Simulation summary

At the HLE17 level, trigonal SrNi2F6 (space group P-31m) shows a max. atomic spin moment ms of 1.713 μ_B.
According to r²SCAN, monoclinic KMnF3 (potassium trifluoromanganate) (space group P21/m) (remark: not the ground state) has a max. atomic spin moment ms of 4.623 μ_B. In experiments on KMnF3 (Pnma), the ordered moment is 4.8 μB (for Mn, give or take 0.2, at 10 K, by neutron diffraction, on a powder).
According to DFT-LDA, a two-dimensional crystal of monoclinic VCdI4 (space group C2/m) (1L nanosheet) has a max. atomic spin moment ms of 2.774 μ_B.
At the PBEsol+SOC level, Rb3Mn2Br7 (space group I4/mmm) (remark: not the ground state) shows a max. atomic spin moment ms of 4.420 μ_B and a maximum absolute m_orb over all atomic sites of 0.009 μ_B.
At the HISS level, a (100)-oriented surface of tetragonal Ba2UCuO6 (space group I4/m) (t_film = 5.7 Å) (remark: doubtful: the result may have an error that comes from the set-up or the analysis) shows a max. atomic spin moment ms of 0.671 μ_B.
According to HLE16, BaFeTeO6 (space group P312) has a max. atomic spin moment ms of 3.633 μ_B.
At the HSEsol level, a neutral oxygen-site vacancy (V_O) (next to 2 Fe) in tetragonal BaLa4FeCu4O13 (space group P4/m) (simulation box of 46 atoms) shows a max. atomic spin moment ms of 3.976 μ_B.
According to DFT-LDA, orthorhombic Mg3MnN3 (space group Cmcm) has a max. atomic spin moment ms of 1.629 μ_B.
At the HSEsol level, cubic Ba2UCoO6 (space group Fm-3m) shows a max. atomic spin moment ms of 2.635 μ_B.
According to HSE, triclinic Cr3CoTe4Br4 (space group P1) has a max. atomic spin moment ms of 3.383 μ_B.
According to HSE, a (001)-oriented surface of monoclinic MgMnF4 (space group C2/c) (t_film = 3.6 Å) has a max. atomic spin moment ms of 4.455 μ_B.
At the r²SCAN level, a neutral barium-site vacancy (V_Ba) (site 2 of 2) in trigonal Ba3Ti2PbO9 (space group P-3m1) (simulation box of 30 atoms) shows a max. atomic spin moment ms of 0.187 μ_B.
At the r²SCAN level, a (100)-oriented surface of tetragonal Rb2NiCl5 (space group I4mm) (t_film = 17.6 Å) shows a max. atomic spin moment ms of 0.867 μ_B.
At the r²SCAN level, a (101)-oriented surface of tetragonal GdFe2B2 (space group I4/mmm) (t_film = 10.0 Å) shows a max. atomic spin moment ms of 6.969 μ_B.
According to HSEsol, θ-MnN (space group I4/mmm) has a max. atomic spin moment ms of 3.684 μ_B. In experiments on MnN (θ, tetragonally distorted rocksalt, I4/mmm), the ordered moment is 3.3 μB (for Mn, 298 K, neutron powder diffraction).
At the HISS level, Cr2Te2BrI (space group Pmm2) shows a max. atomic spin moment ms of 3.378 μ_B.
At the DFT-LDA level, the (100) surface of Mg2MnSe3 (space group Imm2) (4.2 Å film) (remark: not the ground state) shows a max. atomic spin moment ms of 4.583 μ_B.
At the HSE level, a rhenium atom occupying a magnesium lattice site (Re_Mg) in magnesium metasilicate post-perovskite (space group Cmcm) (25% Re substitution) (remark: doubtful: two programs disagree under PBEsol) shows a max. atomic spin moment ms of 0.556 μ_B.
According to GGA-PBEsol, a nickel atom occupying a cobalt lattice site (Ni_Co) in a sheet of AuCoF6 (sublattice concentration 1/4) has a max. atomic spin moment ms of 2.825 μ_B.
According to r²SCAN+D3(BJ)-ATM, a (100)-oriented surface of tetragonal Fr2MoOCl5 (space group I4mm) (t_film = 14.5 Å) has a max. atomic spin moment ms of 0.468 μ_B.
According to r²SCAN+rVV10, an iridium atom occupying a tantalum lattice site (Ir_Ta) (3-fold site) in hexagonal perovskite Ba5Ta4O15 (sublattice concentration 1/4) (remark: doubtful: differences from other cells or methods may come from unequal k-meshes, smearings or other settings) has a max. atomic spin moment ms of 0.830 μ_B.
At the HSE level, a sulfur atom occupying a bromine lattice site (S_Br) in tetragonal Ba2F2BrI (space group P4mm) (sublattice concentration 1/4) (remark: doubtful: two programs disagree under PBEsol) shows a max. atomic spin moment ms of 0.858 μ_B.
According to HSE12s, a (100)-oriented film of Ca2CuFeO3S (approximately 8 Å thick, with Co on the outermost Fe sites) has a max. atomic spin moment ms of 4.113 μ_B.
According to r²SCAN, Cr substituting for Ag in delafossite AgAlO2 (space group R-3m) (25% Cr) (remark: doubtful) has a max. atomic spin moment ms of 3.472 μ_B.